DFT results

| Formula | Space group | System | Theory | Remark | Result | observed |
|---|---|---|---|---|---|---|
| potassium scandium hafnium oxide (KScHf2O6) | Amm2, No. 38 | - | r²SCAN | - | calculated min. direct gap 4.130 eV | - |
| Sb2AsPO8 | - | two-dimensional crystal | DFT-LDA | doubtful | valence band maximum below the vacuum level 6.86 eV | - |
| Li-Cu-Bi compound Li2CuBi | Fm-3m, No. 225 | - | RPBE | - | formation energy per atom -0.21 eV/atom | - |
| matlockite-type BaFI | P4/nmm | - | PET-OMat-S+D3(BJ) (machine-learned potential) | - | mean atomic volume 28.9 A^3/atom | volume = 28.74 Å³/atom (diffraction) |
| palladium nickel tin silicide (PdNi3Sn2Si2) | Pm, No. 6 | - | GGA-PBEsol | - | mean atomic volume 15.0 A^3/atom | - |
| manganese metal | I-43m, No. 217 | - | GGA-PBE | doubtful | lattice parameter along the a axis 8.645 angstrom; crystal density 8.190 g/cm3; avg. NN distance rNN 2.268 angstrom | a = 8.912 Å (α-Mn), density = 7.42 g/cm³ (complex cubic) |
| TiSi3O8 | C2/m, No. 12 | - | GGA-PBEsol | - | calculated min. direct gap 1.709 eV | - |
| tungsten titanium oxide (WTiO4) | Cmmm, No. 65 | uniaxially strained by +2.4% along [001] | SCAN | - | calculated Eg 0.00 eV | - |
| scandium gallium oxide (ScGa3O6) | Cm, No. 8 | under biaxial strain of +2.4% in the (001) plane, other dimensions fixed | PET-OMat-S (machine-learned potential) | - | energy relative to the unstrained structure 5.991 meV per atom; half-trace of the in-plane stress tensor (compression negative) 2.306 GPa | - |
| lead gold selenide (PbAu2Se4) | I41/a, No. 88 | - | MACE-MPA-0 (machine-learned potential) | - | Voigt–Reuss–Hill shear modulus 8.22 GPa; Young's modulus (Voigt–Reuss–Hill average) 23.01 GPa; elastic constant C11 40.72 GPa; elastic constant C12 26.21 GPa; elastic constant C13 42.59 GPa; elastic constant C33 96.80 GPa | - |
| ordered Ge0.125Si0.875 | Amm2, No. 38 | - | GGA-PBEsol | - | lowest ω_opt(Γ) (< 0 if imaginary) 82.62 cm^-1 | - |
| Tc-Al compound Tc2Al | I4/mmm, No. 139 | - | r²SCAN | without LO-TO splitting | highest-frequency Γ mode without LO–TO splitting 348 cm^-1 | - |
| ordered ZnSe0.5Te0.5 | R3m, No. 160 | uniaxially strained by +1% along [0001] | r²SCAN | - | average lateral strain -0.252 % | - |
| PtPdGeSi | Pmc21, No. 26 | - | GGA-PBEsol | - | DOS within ~0.2 eV of EF 0.244 states/eV per atom | - |
| Sn5ZnSSe5 | Pm, No. 6 | - | GGA-PBEsol | - | calculated Eg 0.84 eV | - |
| elemental gallium | Im-3m, No. 229 | - | GGA-PBE | - | DOS within ~0.2 eV of EF 0.404 states/eV per atom; average electron speed at the Fermi level 16.32 10⁵ m/s | - |
| IrPdSi2 | Pmc21 | - | GGA-PBE | - | crystal density 9.957 g/cm3; avg. NN distance rNN 2.429 angstrom; lattice parameter along the a axis 3.505 angstrom; cell parameter along the b axis 6.141 angstrom; c lattice constant 5.498 angstrom; mean bond length between the Pd site and its 10 nearest neighbours 2.687 angstrom | - |
| ordered Hg0.25Zn0.75S | P3m1, No. 156 | -2% (10-10) biaxial strain | Stillinger-Weber (force field) | - | mean atomic volume 20.7 A^3/atom | - |
| SnCdO2 | Cm | -1.5% biaxial strain in the (010) plane | rev-vdW-DF2 | - | lattice parameter along the a axis 4.678 angstrom; cell parameter along the b axis 4.688 angstrom; c lattice constant 11.20 angstrom; crystal density 7.130 g/cm3; avg. NN distance rNN 2.245 angstrom; shortest bond length from Sn to its first coordination sphere 2.162 angstrom | - |
| Ca-Ti-Pb compound CaTi2Pb2 | P4/nmm, No. 129 | - | MACE-MPA-0 (machine-learned potential) | doubtful: it relaxed to a cell whose proportions differ from the given one's by over 8% | Voigt–Reuss–Hill shear modulus 12.70 GPa; Young's modulus (Voigt–Reuss–Hill average) 35.08 GPa; elastic constant C11 52.27 GPa; elastic constant C12 50.65 GPa; elastic constant C13 36.90 GPa; elastic constant C33 94.32 GPa | - |
| MoNbCN | R3m | - | GGA-PBE | - | crystal density 8.191 g/cm3; avg. NN distance rNN 2.145 angstrom; lattice parameter along the a axis 3.134 angstrom; c lattice constant 15.37 angstrom; mean bond length between the Mo site and its 6 nearest neighbours 2.240 angstrom | - |
| ordered MoS1.5Se0.5 | P3m1, No. 156 | +1% [11-20] uniaxial strain, lateral dimensions fixed | GW (G₀W₀@PBE) | - | calculated Eg 1.12 eV | MoS1.5Se0.5 (alloy, P63/mmc): optical gap = 1.79 eV (1 layer, photoluminescence) |
| hafnium tantalum boride (HfTaB2) | P4/mmm, No. 123 | constrained to the HfTaC2 lattice | r²SCAN | - | DOS within ~0.2 eV of EF 0.270 states/eV per atom; average electron speed at the Fermi level 8.802 10⁵ m/s; Voigt–Reuss–Hill shear modulus 171.2 GPa; Young's modulus (Voigt–Reuss–Hill average) 434.8 GPa; elastic constant C11 521.0 GPa; elastic constant C12 294.4 GPa | - |
| barium titanium oxide (Ba3Ti2O7) | Fmm2, No. 42 | -1% (001) biaxial strain | rigid-ion Morse (force field) | doubtful | mean atomic volume 14.1 A^3/atom | - |
| lanthanum indium oxide | R-3c, No. 167 | uniaxially strained by -1% along [0001] | GGA-PBEsol | - | calculated min. direct gap 2.978 eV | - |
| Ta-Ga compound TaGa3 | I4/mmm, No. 139 | +1% (001) biaxial strain | GGA-PBEsol | - | calculated Eg 0.00 eV | - |
| cubic Mn3Ga | Fm-3m, No. 225 | +1% (001) biaxial strain | GGA-PBE | not the ground state | mean atomic volume 11.9 A^3/atom | - |
| ordered ZnGe0.5Si0.5N2 | Pc, No. 7 | +1% (100) biaxial strain | GGA-PBE | - | distance from zinc to the furthest atom in its first coordination sphere 2.136 angstrom; lattice strain Δd/d0 of the (100) planes -0.454 % | - |
| Nb-Co-Ag compound Nb2Co3Ag | R-3m, No. 166 | uniaxially strained by -0.5% along [1-100] | GGA-PBE | - | lattice parameter along the a axis 4.838 angstrom; c lattice constant 12.61 angstrom; crystal density 9.139 g/cm3; avg. NN distance rNN 2.568 angstrom; shortest bond length from Nb to its first coordination sphere 2.815 angstrom; distance from niobium to the furthest atom in its first coordination sphere 3.096 angstrom | - |
| zinc silicon nitride | P3m1, No. 156 | uniaxially strained by -1% along [0001] | GGA-PBE | - | conduction-band effective mass 0.22 m0 | - |
| MnB2VO6 | R-3, No. 148 | - | LAK | - | DOS within ~0.2 eV of EF 0.326 states/eV per atom; electron spin polarization in an energy window around EF 100 %; maximum local spin moment 4.216 μB | - |
| ordered Hf0.5Zr0.5SiO4 | I-4, No. 82 | - | HSE06@PBE | - | calculated Eg 6.39 eV | - |